DFT results

Within MACE-MPA-0 (machine-learned potential), δ-CsPbI3 in Pnma is found to have an energy of formation of -1.20 eV per atom. Experiment gives CsPbI3 (Pnma) a formation enthalpy of -538.9 kJ/mol, or -1.117 eV/atom (solution calorimetry in DMSO).

Within PBE, MgZnSiGeO$_{6}$ in R3 (-0.5% uniaxial strain along [0001]) is found to have a mean transverse strain of 0.075 %.

Within PBE, SnZn$_{2}$O$_{3}$ in Imm2 is found to have a calculated smallest direct gap of 0.438 eV.

Within MACE-MPA-0 (machine-learned potential), CuInIr4O8 in F-43m (remark: without LO-TO splitting) is found to have a top optical phonon of 404 cm⁻¹.

Sr$_{2}$FeVO$_{6}$ in P4/mmm was studied in PBE, where its net moment equals 0.29 μB per atom.

Within r²SCAN, TaVP$_{2}$ in C2 is found to have a volume of 14.6 Å³ per atom.

Within PBEsol, LaNi$_{2}$B$_{2}$C in I4/mmm is found to have a density of 7.051 g/cm³, a mean distance to the nearest neighbour of 1.886 Å, a lattice constant a of 3.748 Å, a lattice constant c of 9.722 Å and a mean distance from the La site to its 4 nearest neighbours of 2.650 Å. When it is measured, a = 3.801 Å (298 K).

Ti$_{8}$C$_{5}$ in R-3m (+0.75% uniaxial strain along [0001]) was studied in GFN1-xTB (tight binding), where its volume equals 11.9 Å³ per atom.

Al3P2As in P3m1 was studied in PBE (remark: without LO-TO splitting), where its top optical phonon equals 427 cm⁻¹.

Sn$_{2}$GeTe$_{3}$ in P-3m1 (+1.2% uniaxial strain along [1-100]) was studied in PBE, where its energy relative to the unstrained cell equals 0.824 meV/atom and its uniaxial stress, positive in tension equals 0.701 GPa.

Pb$_{2}$ZnO$_{3}$ in P4mm was studied in HSE06@PBE, where its calculated smallest direct gap equals 2.548 eV.

ZnSe in P4/nmm (+3% biaxial strain in the (001) plane, other dimensions held) was studied in PBEsol+D3(BJ)-ATM (remark: without LO-TO splitting), where its top optical phonon equals 232 cm⁻¹. Measurements on unstrained ZnSe (zinc blende, F-43m) find a highest zone-centre phonon of 205 cm⁻¹ (powder, 300 K, Raman scattering).

Within PBEsol, tetragonal PbTiO$_{3}$ (+2% biaxial strain in the (110) plane) is found to have an energy relative to the unstrained cell of 5.355 meV/atom and a mean in-plane stress, positive in tension of 3.624 GPa.

Within PBE, CdZn2O3 in P3m1 (+2% biaxial strain in the (0001) plane, other dimensions held) is found to have a mean in-plane stress, positive in tension of 4.380 GPa.

Mg$_{2}$TiGeO$_{6}$ in R3 (+1.6% uniaxial strain along [0001]) was studied in PBEsol, where its volume equals 10.1 Å³ per atom.

Within PBE, InAlSb$_{2}$ in R3m is found to have a volume of 33.2 Å³ per atom.

Within PBE+D3(BJ), wurtzite CdTe in P63mc (remark: without LO-TO splitting) is found to have a top optical phonon of 146 cm⁻¹. Experiment gives CdTe (F-43m) a highest zone-centre phonon of 141 cm⁻¹ (Raman scattering).

Within r²SCAN, PbHfO$_{3}$ in Amm2 (+1.2% biaxial strain in the (100) plane) is found to have a volume of 14.4 Å³ per atom. In the lab, unstrained PbHfO3 (Pbam) shows a volume of 14.12 Å³/atom (diffraction).

Within LDA, ferruccite (NaBF$_{4}$) in Cmcm is found to have an energy of formation of -3.15 eV per atom. When it is measured, the formation enthalpy is -1774 kJ/mol (single crystal, 298 K).

Within optB88-vdW, Ca$_{2}$In$_{2}$O$_{5}$ in Ima2 is found to have a calculated band gap of 1.17 eV.

Hf$_{2}$CN in C2/m was studied in PBEsol, where its volume equals 11.8 Å³ per atom.

BaCaSb$_{4}$ in Pm (+1.6% biaxial strain in the (001) plane) was studied in PBE (remark: doubtful), where its density of states within about 0.2 eV of the Fermi level equals 0.230 states/eV per atom.

MgZnSiO$_{4}$ in I2$_{1}$2$_{1}$2$_{1}$ was studied in PBEsol+D3, where its calculated smallest direct gap equals 3.547 eV.

La$_{3}$Au in P6$_{3}$/mmc was studied in PBEsol, where its density of states within about 0.2 eV of the Fermi level equals 1.246 states/eV per atom.

wurtzite InP was studied in GW (G0W0@PBE), where its calculated smallest direct gap equals 0.959 eV. Experimentally, InP (P63mc) has a band gap of 1.42 eV (nanostructure, 300 K, photoluminescence).

Sn$_{2}$GeSi$_{5}$ in P3m1 was studied in TPSS (remark: doubtful: it includes the strain energy of another functional's geometry), where its energy of formation equals 0.16 eV per atom.

Ru$_{6}$CoNiSi$_{4}$ in Pm was studied in PET-OMat-S (machine-learned potential), where its energy of formation equals -0.39 eV per atom.

WMo$_{4}$C$_{5}$ in Amm2 (+1.6% biaxial strain in the (001) plane) was studied in PBEsol, where its calculated band gap equals 0.00 eV.

MnRh$_{2}$Sn in Fm-3m (on the lattice of MnRh2Ge) was studied in PBE, where its net moment equals 1.14 μB per atom. Experiment gives unstrained MnRh2Sn (L21, Fm-3m) a saturation moment per atom of 0.775 μB (spontaneous magnetisation at 4.2 or 5 K).

TaVNbCN2 in Amm2 (+3% biaxial strain in the (010) plane, other dimensions held) was studied in SCAN, where its density of states within about 0.4 eV of the Fermi level equals 0.290 states/eV per atom.

Within SevenNet-0 (machine-learned potential), TaWMoN$_{3}$ in R3 is found to have a volume of 10.7 Å³ per atom.

alpha-WSnO$_{4}$ (+2.4% biaxial strain in the (010) plane, other dimensions held) was studied in CHGNet 0.3.0 (machine-learned potential), where its energy relative to the unstrained cell equals 7.551 meV/atom and its mean in-plane stress, positive in tension equals 3.022 GPa.